We ran HSE06 on fluorite zirconium(IV) oxide (at 3 GPa) and found that its calculated band gap Eg is 5.01 eV. Experiment gives ZrO2 (cubic fluorite, Fm-3m) at ambient pressure a band gap of 5.8 eV (indirect).

When Ca₃O₂Se in No. 164 is calculated with LAK, the volume is 17.7 Å³/atom.

When PtSiV in No. 216 (on the lattice of VRuSi) is calculated with PET-OMat-S (machine-learned potential), the longitudinal wave velocity of the polycrystalline aggregate is 5.003 km/s, the aggregate shear-wave velocity VS is 1.855 km/s and the Debye temperature from elastic wave velocities is 251.4 K.

When TiSi in Cmmm (started as Cmmm) is calculated with PET-OMat-S (machine-learned potential), the volume is 14.6 Å³/atom.

We ran PET-OMAD-S (machine-learned potential) on In2PSb in P3m1 and found that its volume is 29.7 Å³/atom.

When In2PAs in P-4m2 is calculated with LDA, the volume is 26.4 Å³/atom.

We ran HSE06@PBE on SSeZr in No. 24 and found that its calculated direct band gap is 2.999 eV.

We ran PBEsol on B₄MnNb in No. 47 and found that its density of states within about 0.4 eV of the Fermi energy is 0.391 states/eV per atom and its largest atomic spin magnetic moment is 1.901 Bohr magnetons.

We ran PBEsol on Zn2SSe in P-4m2 and found that its volume is 20.7 Å³/atom.

When IrCo2 in P3m1 (+0.5% uniaxial strain along [1-100]) is calculated with PBE, the density of states within about 0.4 eV of the Fermi energy is 1.162 states/eV per atom, the largest atomic spin magnetic moment is 1.721 Bohr magnetons, the strain energy is 0.354 meV per atom and the uniaxial stress σ (positive in tension) is 1.788 GPa.

When AgMnO₂ in No. 166 is calculated with PBEsol, the calculated band gap Eg is 0.00 eV. Experiment gives AgMnO2 (C2/m) a band gap of 1.43 eV (powder, indirect optical transition).

When ordered Ba₀.₅Sr₀.₅HfO₃ in No. 160 is calculated with PBEsol, the electron effective mass m* is 0.46 m₀.

We ran PBE+U on CrGeO₄Zn in No. 62 and found that its formation enthalpy is -1.93 eV per atom.

We ran vdW-DF-cx on ordered Hf₀.₇₅Ti₀.₂₅O₂ in No. 121 and found that its volume is 10.9 Å³/atom.

When ordered NiCl₁.₅Br₀.₅ in No. 12 (+2% biaxial strain in the (001) plane) is calculated with rev-vdW-DF2, the volume is 21.1 Å³/atom.

We ran PET-MAD-S 1.6 (machine-learned potential) on CaLa₂Te₄ in No. 122 and found that its volume is 32.7 Å³/atom.